Computed values

| formula | space group | experiment | functional | remark | calculated band gap [eV] |
|---|---|---|---|---|---|
| ThCr2Si2-type YIr2Si2 | - | YIr2Si2 (P4/nmm): band gap = 0 eV (a metal, no gap) | r²SCAN | - | 0.0 |
| Cs2Ni3Sn5 | R-3m | - | GGA-PBE | - | 0.0 |
| CdPbSb2P12 | Pnma | - | HSE06 | - | 1.0 |
| CrGeTe2 | P4/mmm | - | r²SCAN+rVV10 | - | 0.0 |
| ThCl4 | I41/a | - | HSE06 | - | 5.4 |
| HoOF (holmium oxide fluoride) | R-3m | - | HSE06 | 4f levels left out | 6.8 |
| HfSn2O4 | P4_2/mbc | - | r²SCAN | - | 2.2 |
| WO2F2 (tungsten dioxydifluoride) | Fmm2 | - | HSE06+D3 | - | 4.4 |
| NaHgF3 | R3c | - | HSE06 | - | 3.4 |
| Sm2Bi4O9 | Ibam | - | LDA | 4f levels left out | 1.4 |
| GaAl3O6 | Cm | GaAl3O6 (alloy, R-3c): band gap = 7.88 eV (film, XPS energy-loss onset) | r²SCAN | - | 4.6 |
| NaBaH3 | R-3c | - | r²SCAN | - | 3.4 |
| CsNaWO4 | I-4 | - | HSE06 | - | 6.3 |
| Ge2SiO6 | C2 | - | r²SCAN | - | 4.8 |
| BaSrTe2 | R-3m | - | HSE06 | - | 2.3 |
| GaAlO3 | Pna2_1 | GaAlO3 (alloy, R-3c): band gap = 6.45 eV (film, XPS energy-loss onset) | HSE06 | - | 5.4 |
| KBaBN2 | Cmcm | - | r²SCAN | - | 2.7 |
| BAs | R3m | BAs (zincblende, F-43m): band gap = 1.82 eV | r²SCAN | - | 1.4 |
| RbTl3O2F4 | Pmc2_1 | - | HSE06 | - | 2.3 |
| NaH (sodium hydride) | P6_3/mmc | - | r²SCAN | - | 3.7 |
| TlAsS3 | Immm | - | HSE06 | - | 2.0 |
| Na7O2Cl3 | I4/mmm | - | HSE06 | - | 2.7 |
| LiVSe2 | P6_3/mmc | - | r²SCAN+rVV10 | - | 0.3 |
| TaO(AsO4) | P4/n | - | HSE06 | - | 5.3 |